Calculated properties

InKCs2F4 in Cm by GGA-PBEsol => volume 24.3 Å³ per atom
HCl in Pnma by HSEsol => mean electron mass 0.48 electron masses
Ni3N in P6322, +0.5% uniaxial strain along [1-100] by HSE06 => density of states within about 0.2 eV of the Fermi level 0.327 states/eV per atom
CuNi2Pt4Co in P4mm by PBEsol+SOC => net moment 0.52 μB per atom
WGaBr6 in F-43m by PBEsol+SOC => density of states within about 0.2 eV of the Fermi level 0.768 states/eV per atom
high quartz (SiO2) by GGA-PBEsol => mean electron mass 0.53 electron masses [lab value: SiO2 (amorphous): electron mass 0.5 m_e (film, tunnelling effective mass, thermally grown thin oxide, Fowler-Nordheim tunnelling)]
RbCs2SbF6 in Fm-3m by LDA => calculated band gap 3.80 eV
TaHf7N4 in P3m1 by HSE06 => volume 15.2 Å³ per atom
Al2CuO4 spinel, -1% uniaxial strain along [111] by GGA-PBEsol => lattice constant a 8.075 Å, density 4.581 g/cm³, mean distance to the nearest neighbour 1.914 Å, shortest distance from O to its first shell of neighbours 1.907 Å, longest distance from O to its first shell of neighbours 1.948 Å, mean transverse strain 0.327 % [lab value: unstrained Al2CuO4 (Fd-3m): a = 8.083 Å (X-ray diffraction); unstrained Al2CuO4 (spinel, Fd-3m): density 4.55 g/cm³ (X-ray density)]
CuLiNaF6 in P-31c by BLYP => net moment 0.11 μB per atom
RbTlSc2S4 in P-6m2 by GAM => shear modulus (Hill average) 26.10 GPa, Young's modulus (Hill average) 66.06 GPa, elastic constant C11 86.65 GPa, elastic constant C12 29.20 GPa, elastic constant C13 24.63 GPa
Ti2SrO4 in Cmcm by mBEEF => density of states within about 0.4 eV of the Fermi level 0.405 states/eV per atom
BiIn2Ni3 in P6/mmm by HSE03 => density of states within about 0.2 eV of the Fermi level 0.421 states/eV per atom
RhRbS2 in R-3m by RPA@r2SCAN (remark: doubtful: it includes the strain energy of another functional's geometry) => energy of formation -0.94 eV per atom
TiSiGe in Fdd2, +2% uniaxial strain along [100] by optB88-vdW => calculated band gap 0.00 eV
XeF3 in P21/c by r2SCAN-L => calculated smallest direct gap 3.462 eV